First-principles data

When orthorhombic Au2SiTe3 (Cmc21) is calculated with HSE06+D3(BJ), the calculated band gap is 1.06 eV.
When trigonal SnSi7 (P3m1) (+1.2% isotropic strain within the (0001) plane) is calculated with MS-B86bl (remark: doubtful: the gap is so narrow that the bands may be crossed or inverted), the calculated band gap is 0.11 eV.
When cubic VRhSb (F-43m) (7.5 GPa) is calculated with PBEsol, the calculated band gap is 0.00 eV.
When orthorhombic Hf2N2Se (Immm) (cell parameters taken from Hf2N2S) is calculated with MVS, the calculated band gap is 2.66 eV.
When hexagonal YRuP (P-62m) is calculated with MS-PBEl, the calculated band gap is 0.00 eV.
When orthorhombic ScIn2N3 (Immm) is calculated with HSE06, the calculated band gap is 1.92 eV.
We ran HSE06 on CuAu-I-type MnPd (+2% uniaxial strain parallel to [001]) and found that its calculated band gap is 0.00 eV.
Experiment gives SiO2 (quartz, P3121) at ambient pressure a band gap of 9.0 eV (approximate). When α-quartz silica (1.5 GPa) is calculated with M06-SX, the calculated band gap is 8.42 eV.
When BeZnCd2SeTe3 (Amm2) is calculated with MS-B86bl, the calculated band gap is 1.00 eV.
When tetragonal HfZrLiAg (P4mm) is calculated with optB86b-vdW, the calculated band gap is 0.00 eV.
When HfSiO4 (amorphous) is measured, the band gap is 6.0 eV. We ran HISS on scheelite-type HfSiO4 (I41/a) and found that its calculated band gap is 7.70 eV.
When PbSr3S4 (P4/mmm) is calculated with LDA, the calculated band gap is 1.20 eV.
When orthorhombic Al2Rh (Pmmm) is calculated with BEEF-vdW, the calculated band gap is 0.00 eV.
In the lab, unstrained CaMoO4 (I41/a) shows a band gap of 4.76 eV (single crystal, optical absorption edge). We ran HSE06 on powellite (calcium molybdate) (-2% isotropic strain within the (001) plane) and found that its calculated band gap is 4.90 eV.
When Mg2LaPd2 (Fmmm) is calculated with LDA, the calculated band gap is 0.00 eV.
We ran optB88-vdW on monoclinic Pt3S4Te2 (C2/m) (remark: doubtful: the gap is so narrow that the bands may be crossed or inverted) and found that its calculated band gap is 0.07 eV.
We ran evGW0@r2SCAN on monoclinic CaAgI2Br (C2) and found that its calculated band gap is 4.36 eV.
We ran PBEsol0 on KGeO6I (P312) (+2.4% uniaxial strain along [1-100]) and found that its calculated band gap is 5.54 eV.
We ran Hartree-Fock on tetragonal YSc2InN4 (I-4m2) and found that its calculated band gap is 8.47 eV.
When trigonal Na3F2Cl (P-3m1) is calculated with WC, the calculated band gap is 3.84 eV.
We ran HISS on tetragonal MgTaGe (P4/nmm) and found that its calculated band gap is 0.00 eV.
When dolomite-type BaB2SnO6 (-0.5% isotropic strain within the (0001) plane) is calculated with r2SCAN+SOC, the calculated band gap is 4.59 eV.
When HfZrN2O (I4mm) is calculated with MS0, the calculated band gap is 2.14 eV.
When monoclinic Co3IrNi (Cm) is calculated with HSE06, the calculated band gap is 0.00 eV.